First-principles data

[LDA] CaMg2PBi (P3m1): hole effective mass mh* harmonically averaged over directions = 0.217 m_0
[PET-MAD-S 1.6+D3(BJ) (machine-learned potential)] half-Heusler TiCoSb, uniaxial strain ∥ [110]: +2.4%: strain energy per atom = 5.812 meV/atom, σ (uniaxial, tension positive) = 4.731 GPa
[PET-OMat-S (machine-learned potential)] Ir4SiPd (P-6m2): formation energy per atom = 0.08 eV/atom
[LDA] zirconium nitride ZrN (P63/mmc), (0001) plane strained biaxially by -3% (remark: without LO-TO splitting): maximum zone-center phonon frequency (no LO-TO splitting) = 666 cm-1
[GGA-PBE] silver titanium tungsten oxide Ag2TiWO6 (R3) (remark: doubtful): electron effective mass = 1.33 m_0
[HSE06@PBE] Mg3SSe2 (I-4m2): computed minimum direct band gap = 3.611 eV
[HSE06@PBE] ZnSnO2 (P4mm), at 2 GPa: computed minimum direct band gap = 2.164 eV
[PBEsol+D3] BPS4 (I222): computed minimum direct band gap = 1.720 eV [experimental value: BPS4 (alloy, Ibam): band gap 3.3 eV (UV-vis-NIR spectroscopy)]
[r2SCAN+rVV10] TiTaRu2 intermetallic (P2/m), fixed TiTaAl2 cell: density of states within about 0.2 eV of the Fermi energy = 0.995 states/eV per atom, average vF = 3.175 10⁵ m/s
[GW (G0W0 from PBE)] CaMgAsI (Pmm2), +3% biaxial strain in the (001) plane, other dimensions held: computed Eg = 1.93 eV
[GGA-PBEsol] PdIn intermetallic (Pm-3m), under an applied pressure of 10 GPa: atomic volume = 16.1 Å3/atom
[GGA-PBE] ZrAl3-type MnPd3, ferromagnetic configuration: atomic volume = 15.1 Å3/atom [experimental value: MnPd3 (I4/mmm): volume 14.83 Å³/atom (diffraction)]
[GGA-PBEsol] NbW2Ga6 intermetallic (C222), fixed NbW2Al6 cell: density of states within about 0.2 eV of the Fermi energy = 0.676 states/eV per atom
[r²SCAN] ordered Ge0.25Si0.75 (P2/m): a-axis lattice constant = 6.723 angstrom, cell length b = 3.890 angstrom, lattice constant c = 6.725 angstrom, density = 3.141 g/cc, mean nearest-neighbor separation = 2.364 angstrom, conventional unit cell angle β = 109.4 deg
[GGA-PBEsol] Hg2ZnS2Se (Imm2), fixed Cd2ZnS2Se cell: mean nearest-neighbor separation = 2.403 angstrom, Hg-site bond length averaged over the 4 nearest neighbours = 2.559 angstrom
[r²SCAN] Ga4N3P (P-43m), on the lattice of Al4N3P: Hill-averaged shear modulus GH = 90.68 GPa, E_Hill = 235.7 GPa, C11 = 270.6 GPa, C12 = 158.6 GPa, C44 = 125.3 GPa
[r²SCAN] fcc Au: density of states within about 0.2 eV of the Fermi energy = 0.272 states/eV per atom, average vF = 14.20 10⁵ m/s, Hill-averaged shear modulus GH = 20.03 GPa, E_Hill = 57.61 GPa, C11 = 169.6 GPa, C12 = 146.4 GPa [experimental value: shear modulus 27.8 GPa (298 K), Young's modulus 78 GPa (293 K), C11 187 GPa (fcc, single crystal), C12 157 GPa (fcc, single crystal, 298 K)]
[GGA-PBE] Cd4S2SeTe (P3m1), shear strain of +3.6% between the [0001] and [1-100] directions: computed Eg = 0.00 eV
[GGA-PBEsol] ordered Hf0.75Zr0.25O2 (I-42m): electron effective mass = 0.81 m_0
[PBE+D3(BJ)] niobium tungsten sulfide NbWS4 (P-6m2), (0001) plane strained biaxially by -1%: atomic volume = 17.7 Å3/atom
[GGA-PBE] magnesium cadmium zinc oxide MgCdZnO3 (P3m1), uniaxial strain ∥ [1-100]: +1.5%: frequency of the lowest Γ-point optical mode (negative values denote imaginary frequencies) = 89.52 cm-1
[PBE+U] TmCrTeO6 (P-31c) (remark: 4f levels left out): computed E_CBM − E_VBM over the mesh k-points only (may exceed the true Eg, taken as 0 if below 0.1 eV) = 2.62 eV
[mBJ] PbCdSSe (R3m), +3% biaxial strain in the (11-20) plane: computed minimum direct band gap = 1.812 eV
[LDA] SnPBr (P3m1): hole effective mass mh* harmonically averaged over directions = 0.577 m_0
[r2SCANh] Hf3TiO8 (P2/m), at 6 GPa: computed Eg = 3.66 eV
[r²SCAN] ordered Ge0.5Si0.5O2 (P-6m2): electron effective mass = 0.52 m_0
[GGA-PBEsol] CuSbTe2 (R-3m): a-axis lattice constant = 4.100 angstrom, lattice constant c = 20.22 angstrom, density = 7.453 g/cc, mean nearest-neighbor separation = 2.839 angstrom
[GGA-PBEsol] vanadium niobium oxide VNbO4 (Cmmm), (100) plane strained biaxially by -0.5%: computed Eg = 0.00 eV
[GGA-PBEsol] In3GaAl2N6 (P3m1), -0.75% uniaxial strain along [1-100]: hole effective mass mh* harmonically averaged over directions = 0.504 m_0, strain energy per atom = 0.414 meV/atom, σ (uniaxial, tension positive) = -1.531 GPa
[PW91] ordered Ta0.5Nb0.5S2, 2D form: density of states within about 0.2 eV of the Fermi energy = 0.740 states/eV per atom
[WC] zirconium iron aluminum antimonide Zr4Fe6AlSb (P-3m1), nonmagnetic calculation: density of states within about 0.4 eV of the Fermi energy = 1.446 states/eV per atom
[r²SCAN] osmium selenide OsSe2 (Pnnm): B0 = 156 GPa